Computed values

crystal & space group & system & method & remark & result & lab value \\
\hline
monoclinic ZnSiO₃ & C2/m, no. 12 & under uniaxial strain of +3% in the [010] direction & DFT (PBE) & - & energy relative to the unstrained cell 6.855 meV/atom; uniaxial stress, positive in tension 7.474 GPa & - \\
orthorhombic HfSnO₄ & Pmma, no. 51 & - & r2SCAN meta-GGA & - & hole mass (harmonic mean over directions) 4.022 m_e & - \\
rhombohedral Bi₃Fe₃S₈ & R3̄m, no. 166 & - & revPBE & - & magnetic moment 0.91 μB per atom & - \\
hexagonal SbBN₂ & P6̄m2, no. 187 & - & DFT-LDA & - & density of states within about 0.2 eV of the Fermi level 0.534 states/eV per atom; mean Fermi velocity 5.172 10⁵ m/s & - \\
Pb2TiNbO6 & P4/mmm & - & DFT (PBE) & doubtful & largest spin moment on one atom 0.153 μB & - \\
AgNO3 & R-3c & - & DFT (PBE) & - & computed smallest direct gap 1.878 eV & - \\
orthorhombic Ag₄CuAuIn₂ & Pmm2, no. 25 & - & vdW-DF-C09 & - & formation energy -0.04 eV per atom & - \\
tetragonal CrTiN₂ & P4/mmm, no. 123 & under uniaxial strain of +3.6% in the [001] direction & DFT (PBEsol) & - & computed band gap 0.00 eV & - \\
ZnPbSSe & P3m1 & - & TPSS & doubtful & hole mass (harmonic mean over directions) 0.600 m_e & - \\
orthorhombic Li₂SrCdSb₂ & Pmc2₁, no. 26 & - & PET-MAD-S 1.6 (machine-learned potential) & - & lowest optical phonon at the zone centre (negative if imaginary) 38.40 cm⁻¹ & - \\
tetragonal Sr₂TiVO₆ & P4/mmm, no. 123 & - & r2SCAN meta-GGA & - & density of states within about 0.2 eV of the Fermi level 0.182 states/eV per atom; spin polarisation near the Fermi level 99.46 %; largest spin moment on one atom 0.982 μB & - \\
tetragonal IrRh & P4/mmm, no. 123 & biaxially strained by -2.25% in the (001) plane & r2SCAN meta-GGA & - & lowest optical phonon at the zone centre (negative if imaginary) 167.8 cm⁻¹ & - \\
monoclinic In₂B₂PSbAs₂ & C2, no. 5 & - & PET-OMAD-S (machine-learned potential) & - & shear modulus (Hill average) 46.93 GPa; Young's modulus (Hill average) 118.6 GPa; Poisson's ratio (Hill average) 0.264; Vickers hardness (empirical estimate) 7.087 GPa; longitudinal speed of sound in a polycrystal 5.051 km/s; transverse speed of sound in a polycrystal 2.862 km/s & - \\
GeSi3 & Imm2 & +1% biaxial strain in the (010) plane & PBE0@PBE & - & computed smallest direct gap 1.730 eV & - \\
rhombohedral Zr₂Nb₃N₅ & R3̄m, no. 166 & external pressure of 20 GPa & DFT (PBE) & - & density of states within about 0.2 eV of the Fermi level 0.395 states/eV per atom & - \\
wurtzite LiF & P63mc & - & CHGNet 0.3.0 (machine-learned potential) & without LO-TO splitting & highest zone-center phonon 449 cm⁻¹ & LiF (Fm-3m): highest zone-centre phonon = 305.2 cm⁻¹ \\